crystal, symmetry, system, method, result, experiment
LiBiO2, P-3m1, -, r2SCAN+rVV10, density 7.48 g/cm^3; energy relative to competing phases 280 meV atom⁻¹; crystal binding energy relative to isolated atoms 3.83 eV atom⁻¹, -
SrCrO4, I41/amd, -, r2SCAN+rVV10, total magnetic moment per atom 0.00 μ_B/atom, -
BiGaO3, R-3, -, HSE06, calculated bandgap energy 4.16 eV, -
"TiN deposited on a bilayer of 1.8-nm-thick HfO2 atop 0.78-nm-thick SiO2, with 1 Y incorporated in the capping plane", -, -, drift-diffusion with the PBEsol barrier (HSE06 oxide band edges), transistor threshold voltage V_TH -0.366 V; channel carrier density n_s 16.3 10¹²/cm², -
CsCu2S2(112) slab, I4/mmm, -, PBE, surface energy σ 0.27 J/m^2, -
orthorhombic antiperovskite Ba3SiO, -, -, r2SCAN, calculated bandgap energy 0.49 eV, "band gap = 0.62 eV (orthorhombic inverse perovskite, ceramic, 300 K, diffuse reflectance)"
Be2Al3As3I4, C2221, -, HSE06+D3, calculated direct gap E_g^dir 2.55 eV; density 4.41 g/cm^3; energy relative to competing phases 30 meV atom⁻¹, -
Ti2BCl2, R-3m, -, r2SCAN, total magnetic moment per atom 0.00 μ_B/atom, -
Mg(BF4)2, P-3m1, -, r2SCAN, E_f -3.29 eV atom⁻¹, -
Ba2InN, Cmcm, -, r2SCAN+rVV10, mean atomic volume 29.5 Å³/atom, -
2H-molybdenum disulfide, P63/mmc, -, r2SCAN+D4, density 4.83 g/cm^3; energy relative to competing phases -252 meV atom⁻¹, density = 4.92 g/cm³ (molybdenite)
"ZnTe, doped with 10^16.9 cm⁻³ As, grown at 450 °C with anion share 0.3", -, -, VASP (PBEsol with hybrid band edges), log₁₀ of the valence-band hole concentration in cm⁻³ 16.86; log₁₀ of the charge carried by compensating defects in e per cm³ 12.32; dopant supersaturation -0.253 eV, -
Ba2RhTaO6, Fm-3m, -, r2SCAN, mean atomic volume 13.3 Å³/atom, -
BaCa4Te5, P63/mmc, -, r2SCAN+rVV10, E_f -1.94 eV atom⁻¹, -
LiRh(0001) slab, P-6m2, another cut, PBE, surface energy σ 1.62 J/m^2, -
Y3O3SCl, R-3m, -, r2SCAN+rVV10, E_ST (hole) 0.22 eV; single-particle level of the hole polaron measured from the VBM 1.23 eV, -
ZrIr4PtAl2, P4/mmm, -, r2SCAN, mean atomic volume 14.6 Å³/atom, -
threefold-coordinated N adjacent to Nb in 2 nm HfO2 on 1.3 nm SiO2, -, -, "VASP (PBEsol, Makov-Payne)", log₁₀(ΔV_th/mV) -0.748; log₁₀ of the gate current density J_g in A/cm² -2.71; log₁₀ of the random telegraph noise (RTN) in µV 1.89, -
tau-Ni21Sn2B6, -, -, r2SCAN, E_f -0.26 eV atom⁻¹, -
Ca2Ir3Si, R-3m, -, r2SCAN, calculated bandgap energy 0.00 eV, -
"GeSi alloy (Si fraction: 25%, dopant: Ga, doping level: 10^19.45/cm³, growth temperature: 900 °C)", -, -, VASP (PBEsol with hybrid band edges), log₁₀ of the valence-band hole concentration in cm⁻³ 19.45; acceptor ionisation energy 0.0169 eV; dopant supersaturation -0.567 eV, -
Ca2(H2PO4)(PO4), C2, -, r2SCAN, E_f -2.55 eV atom⁻¹, CaHPO4 (P-1): formation enthalpy = -435.2 kcal/mol (298 K)
cesium strontium iodide, Pm-3m, -, r2SCAN+rVV10, total magnetic moment per atom 0.00 μ_B/atom, -
Ba2PdAg, Fm-3m, -, r2SCAN, E_f -0.38 eV atom⁻¹, -